Mg3Ga2P4 in C2/c, no. 15, P = 6 GPa by hybrid DFT (HSE06) => theoretical smallest direct gap 1.518 eV
LaGa2 in P6/mmm, -2.4% biaxial strain in the (11-20) plane by DFT (r2SCAN) => lowest optical phonon at the zone centre (negative if imaginary) 59.96 cm⁻¹
rutile NiF2 by MS-B86bl (remark: not the ground state) => net magnetic moment 0.67 μB/atom
BaCrS2 in P4/nmm, no. 129, parallel spin alignment by mBEEF => volume 24.7 Å³/atom
Mg2PbHg9S6Te6 in Cm, no. 8 by WC => theoretical band gap 0.00 eV
Hf3ZrNi4Ga2Sb2 in C2, no. 5, [001] axis strained uniaxially by +1.2% by SevenNet-0 (machine-learned potential) => energy relative to the unstrained cell 1.059 meV/atom, uniaxial stress, positive in tension 1.503 GPa
RbCr5S8 in C2/m, no. 12 by PET-OMat-S (machine-learned potential) => volume 19.2 Å³/atom; vs observed: volume = 18.40 Å³/atom (diffraction)
Hf5MoCo4 in P4/mmm, no. 123 by SevenNet-l3i5 (machine-learned potential) => formation energy -0.37 eV/atom
RuIr3 in Pm-3m by DFT (PBEsol) => volume 13.9 Å³/atom
wurtzite ZnTe in P63mc, no. 186 by DFT-LDA => volume 26.7 Å³/atom; vs observed: volume = 27.59 Å³/atom (diffraction)
AgC6F5 in Cmcm, no. 63, shear strain of +3.38% between the [001] and [100] directions by rev-vdW-DF2 => hole mass (harmonic mean over directions) 0.974 m_e, energy relative to the unstrained cell 0.170 meV/atom, shear stress 0.116 GPa
NbRuN in P4/nmm, no. 129 by DFT (r2SCAN) => bulk modulus 299 GPa
NaH in P63/mmc, no. 194 by DFT (PBEsol) => density 1.228 g/cm³, mean distance to the nearest neighbour 2.274 Å, lattice constant a 3.939 Å, lattice constant c 4.828 Å, mean distance from the Na site to its 4 nearest neighbours 2.309 Å; vs observed: NaH (cubic, Fm-3m): density = 1.39 g/cm³
CoGeF4 in Pmn21, no. 31 by CHGNet 0.3.0 (machine-learned potential) (remark: doubtful: it relaxed to a cell whose proportions differ from the given one's by over 8%) => volume 15.2 Å³/atom
C6H10N4O in P-1, no. 2, P = 0.5 GPa by rVV10 => theoretical smallest direct gap 3.781 eV
C4H5N3Te in P-1, no. 2 by HSE06+D3(BJ) (remark: without LO-TO splitting) => highest zone-center phonon frequency 3413 cm-1
Mn2MoN in R3m, no. 160, (11-20)-plane biaxial strain: -2% by DFT (PBEsol) => volume 10.2 Å³/atom
Sn2C3 in Imm2, no. 44 by r²SCAN-L => density of states within about 0.2 eV of the Fermi level 0.227 states/eV per atom
Sc2NbVO8 in Amm2, no. 38 by DFT (r2SCAN) => mean electron effective mass 1.52 m_e
Co4Al3Si in P4/mmm, no. 123, P = 10 GPa by DFT-LDA => net magnetic moment 0.00 μB/atom
Mn5C2 in C2/c by BLYP => density of states within about 0.4 eV of the Fermi level 1.161 states/eV per atom
C12H8O4S4 in C2221, no. 20 by r²SCAN+D3(BJ) => theoretical band gap 1.63 eV
BaSnCuSe3 in P21/m by hybrid DFT (HSE06) (remark: doubtful: it includes the strain energy of another functional's geometry) => formation energy -0.96 eV/atom
Ta3CoBi in P21/m by DFT (r2SCAN) => density 14.56 g/cm³, mean distance to the nearest neighbour 2.531 Å, lattice constant a 7.395 Å, lattice constant b 3.704 Å, lattice constant c 7.442 Å, β of the conventional cell 114.9 °
Ga3Al5PAs7 in R3m, no. 160, P = 3 GPa by DFT (r2SCAN) => theoretical smallest direct gap 1.779 eV
C6H6BrN in P21/m, no. 11, P = 6 GPa by PBEsol+D3 => theoretical smallest direct gap 3.421 eV
MgRhCo2C in P4/mmm, no. 123 by SevenNet-0 (machine-learned potential) => bulk modulus 167 GPa
MgTiAg4 in Cmmm, no. 65, [100] axis strained uniaxially by +1.5% by HSE12 => theoretical band gap 0.00 eV
Mn4GaC2As in P-6m2, no. 187 by PBEsol+DMFT => largest lasting moment of a d shell in the paramagnet 1.653 μB, largest instantaneous moment of a d shell 2.460 μB
MgTe in P-3m1, no. 164 by LDA (VWN) => hole mass (harmonic mean over directions) 0.359 m_e
Mo2WCo5Ni4 in Pmm2, no. 25, P = 4 GPa by TM => density of states within about 0.4 eV of the Fermi level 1.138 states/eV per atom
HfMoVTe6 in P3m1, no. 156 by hybrid DFT (HSE06) => largest spin moment on one atom 1.917 μB